Computed values

| Crystal | Space group | Case | expt. | Method | Remark | Result |
|---|---|---|---|---|---|---|
| tetragonal Al3Cu2Ga3 | P-4m2 | - | - | PBEsol | - | formation energy per atom 0.00 eV per atom |
| chalcopyrite cadmium germanium phosphide | - | - | volume 22.15 Å³/atom (diffraction) | LDA | - | cell volume per atom 21.6 Å³/atom |
| Pt2Al3 | P-3m1 | - | - | LDA | - | density of electronic states g(E) within roughly 0.2 eV on either side of the Fermi level 0.170 states/eV per atom |
| ScGe2SbTe5 | P3m1 | +1% biaxial strain in the (0001) plane | - | HSEsol | - | calculated minimum vertical band gap 0.655 eV |
| Co2HfSi2 | I4/mmm | +1.6% biaxial strain in the (001) plane, other dimensions held | - | PBEsol | - | mean nearest-neighbour distance 2.373 Å; shortest bond length from Hf to its first coordination sphere 2.902 Å; maximum distance from Hf to its first-shell neighbors 3.039 Å |
| orthorhombic BrCl2K3 | Immm | - | - | PBE+D3(BJ) | doubtful: it includes the strain energy of another functional's geometry | formation energy per atom -2.06 eV per atom |
| orthorhombic GeS3Sc2Te | Imm2 | +1.2% biaxial strain in the (001) plane | - | LDA | - | strain energy 2.731 meV atom⁻¹; average in-plane normal stress (+ tensile, − compressive) 1.911 GPa |
| trigonal Ge7Si | P3m1 | -1.5% uniaxial strain along [11-20] | - | r²SCAN | without LO-TO splitting | ω_max(Γ) 402 cm⁻¹ |
| CsPbBr2I | P4/mmm | Pmmm order | - | PET-OMat-S (machine-learned potential) | - | configurational energy (P4/mmm ordering taken as zero) -0.164 meV atom⁻¹ |
| tetragonal BrCs2I | P4/mmm | - | - | r2SCAN+D4 | - | cell volume per atom 44.0 Å³/atom |
| copper aluminum ditelluride | - | sheet, +1.5% uniaxial strain in its plane, at right angles to a shortest lattice vector | - | PBEsol | doubtful | orientationally averaged effective hole mass (harmonic average) 0.363 mₑ |
| orthorhombic Br4MgZn | Cmmm | - | - | PBE | - | effective mass of electrons 0.28 mₑ |